{"formula": "rhombohedral Ti2LiAsTe2", "sg": "R-3m, no. 166", "xc": "r2SCAN+rVV10", "ΔEf [eV atom⁻¹]": -1.01}
{"formula": "tetragonal Cu8Tl2S7", "sg": "I-4m2, no. 119", "xc": "r2SCAN+rVV10", "ΔEf [eV atom⁻¹]": -0.32}
{"formula": "monoclinic B2S2O9", "sg": "C2, no. 5", "xc": "DFT-r2SCAN", "ΔEf [eV atom⁻¹]": -1.73}
{"formula": "cubic Zn2LaSr", "sg": "Fm-3m, no. 225", "xc": "DFT-r2SCAN", "ΔEf [eV atom⁻¹]": -0.24}
{"formula": "cubic CrNaTe2", "sg": "Fd-3m, no. 227", "xc": "DFT-r2SCAN", "ΔEf [eV atom⁻¹]": -0.73}
{"formula": "monoclinic CoLi2O3", "sg": "C2/m, no. 12", "xc": "r2SCAN+U", "ΔEf [eV atom⁻¹]": -1.50}
{"formula": "monoclinic GaMnLiF7", "sg": "Cc, no. 9", "xc": "r2SCAN+U", "ΔEf [eV atom⁻¹]": -2.92}
{"formula": "monoclinic MnVO7S", "sg": "P2_1, no. 4", "xc": "r2SCAN+rVV10", "ΔEf [eV atom⁻¹]": -1.97}
{"formula": "orthorhombic Fe4MnScSi4", "sg": "Pmc2_1, no. 26", "xc": "DFT-r2SCAN", "ΔEf [eV atom⁻¹]": -0.40}
{"formula": "hexagonal W3BP2", "sg": "P-62m, no. 189", "xc": "DFT-PBE", "ΔEf [eV atom⁻¹]": -0.38}
{"formula": "Cs2AuCl4", "sg": "Cmmm", "xc": "HSEsol", "ΔEf [eV atom⁻¹]": -1.40}
{"formula": "rhombohedral BeCs4As2", "sg": "R-3m, no. 166", "xc": "DFT-PBE", "ΔEf [eV atom⁻¹]": -0.40}
{"formula": "VOF", "sg": "P41212", "xc": "r2SCAN+U", "ΔEf [eV atom⁻¹]": -2.84}
{"formula": "orthorhombic VIn2AgS4", "sg": "Fddd, no. 70", "case": "no spin", "xc": "r2SCAN+rVV10", "ΔEf [eV atom⁻¹]": -0.56}
{"formula": "monoclinic AgBaP7", "sg": "P2_1, no. 4", "xc": "DFT-r2SCAN", "ΔEf [eV atom⁻¹]": -0.36}
{"formula": "rhombohedral YOF", "sg": "R-3m", "xc": "DFT-r2SCAN", "ΔEf [eV atom⁻¹]": -4.21, "observed": "formation enthalpy -1235 kJ/mol, or -4.266 eV/atom (powder, 298 K, oxide melt drop solution calorimetry)"}
{"formula": "tetragonal TiMgLi2O4", "sg": "P4/nmm, no. 129", "xc": "DFT-PBE", "ΔEf [eV atom⁻¹]": -2.63}
{"formula": "monoclinic BiGeTaO6", "sg": "Cc, no. 9", "xc": "r2SCAN+rVV10", "ΔEf [eV atom⁻¹]": -2.25}
{"formula": "rhombohedral Fe2O3H3Cl", "sg": "R-3m, no. 166", "xc": "DFT-r2SCAN", "ΔEf [eV atom⁻¹]": -1.15}
{"formula": "cubic MgEu", "sg": "Pm-3m, no. 221", "xc": "DFT-r2SCAN", "ΔEf [eV atom⁻¹]": -0.10}
{"formula": "rhombohedral Mn4P2S", "sg": "R-3m, no. 166", "xc": "r2SCAN+rVV10", "ΔEf [eV atom⁻¹]": -0.66}
{"formula": "Mg6O6S", "sg": "P2", "xc": "r2SCAN+rVV10", "ΔEf [eV atom⁻¹]": -2.73}
{"formula": "LiFeNbO4", "sg": "Cm", "xc": "r2SCAN+U", "ΔEf [eV atom⁻¹]": -2.43}
{"formula": "cubic LiBH4", "sg": "F-43m, no. 216", "xc": "r2SCAN+rVV10", "ΔEf [eV atom⁻¹]": -0.31, "observed": "LiBH4 (Pnma): formation enthalpy -186.6 kJ/mol (298 K)"}